First-principles data

We ran MACE-MPA-0 (machine-learned potential) on Sr2TiNbO6 (P4/mmm) (-2% biaxial strain in the (001) plane) and found that its volume per atom is 12.6 A^3/atom.

We ran GGA-PBEsol on AuNi2 (I4/mmm) (remark: without LO-TO splitting) and found that its top zone-centre optical mode is 236 1/cm.

We ran GFN1-xTB (tight binding) on SnSi₅C₃Ge₃ (P3m1) and found that its volume per atom is 17.2 A^3/atom.

In the lab, Hf (P63/mmc) shows a volume of 22.38 Å³/atom (diffraction). We ran CHGNet 0.3.0 (machine-learned potential) on fcc hafnium and found that its volume per atom is 22.4 A^3/atom.

We ran SevenNet-l3i5 (machine-learned potential) on SnSi₃ (P4̄m2) and found that its volume per atom is 24.0 A^3/atom.

We ran PBE+D3(BJ) on Pt₃ZrSe₅Te₃ (P3m1) ((0001) in-plane biaxial strain of -1%) and found that its N(E) within ~0.4 eV of EF is 0.337 states/eV per atom, its energy relative to the unstrained structure is 2.183 meV atom⁻¹ and its mean in-plane stress (negative in compression) is -1.517 GPa.

We ran LDA+U on PZT 50/50 (Pb₂ZrTiO₆) (Pmm2) (biaxially strained by +1% in the (001) plane, cell otherwise fixed) and found that its electron effective mass m* is 0.32 m0.

When a sheet of BiSb3Te6 is calculated with GGA-PBE, the electron effective mass m* is 0.09 m0.